At the PET-MAD-S 1.6 (machine-learned potential) level, TaTiPd2 (space group P4mm, No. 99) shows a volume of 16.0 Å³/atom.
At the LDA level, AlGaPN (space group I-4m2, No. 119) shows a volume of 12.6 Å³/atom.
At the BEEF-vdW level, Ni6InSn5 (space group R32, No. 155) shows a volume of 18.0 Å³/atom.
According to mBEEF, W2AlSi3 (space group P4mm) has a volume of 13.6 Å³/atom.
At the EAM (force field) level, Co5PtNi2 (space group I4/mmm, No. 139) shows a volume of 11.3 Å³/atom.
At the r2SCAN level, dihafnium silicide (Hf2Si) (space group I4/mcm, No. 140) (+1.2% (001) biaxial strain) shows a volume of 18.9 Å³/atom.
According to PET-OMat-S (machine-learned potential), Au5Ni (space group P4/mmm) has a volume of 16.7 Å³/atom.
At the PET-OMAD-S+D3(BJ) (machine-learned potential) level, BaSr2CaSe4 (space group P2/m) shows a volume of 28.9 Å³/atom.
At the HISS level, NiCoO2 (space group R-3m, No. 166) shows a volume of 9.4 Å³/atom.
According to TM, Be3ZnS2Se2 (space group R3m, No. 160) (-3% (0001) biaxial strain) has a volume of 16.0 Å³/atom.
According to r2SCAN, ordered Ga0.25In0.75As (space group P2/m, No. 10) (at a pressure of 3 GPa) has a volume of 21.4 Å³/atom.
At the PBEsol level, 4H-zinc sulfide (ε_[0001] = -0.8%, uniaxial) shows a volume of 19.2 Å³/atom. As measured, unstrained ZnS (4-layer polytype, P63mc) has a volume of 19.81 Å³/atom (diffraction).
At the LDA level, ZrTa3Si4Te4 (space group I4mm, No. 107) shows a volume of 20.5 Å³/atom.
According to optB86b-vdW, CuAl2-type Ta2Ni (space group I4/mcm) has a volume of 15.4 Å³/atom. Experiment gives it a volume of 15.69 Å³/atom (diffraction).
According to r2SCAN, Sn7S2SeTe4 (space group R3m) has a volume of 29.7 Å³/atom.
At the vdW-DF3-opt1 level, TiSn2O6 (space group P-31m, No. 162) shows a volume of 11.4 Å³/atom.